Computed values

crystal & symmetry & case & method & V/N [A^3/atom] & experiment \\
\hline
HfN & P63/mmc, No. 194 & uniaxially strained by +1.6% along [0001] & PET-MAD-S 1.6 (machine-learned potential) & 11.6 & unstrained HfN (Fm-3m): volume 11.53 Å³/atom (diffraction) \\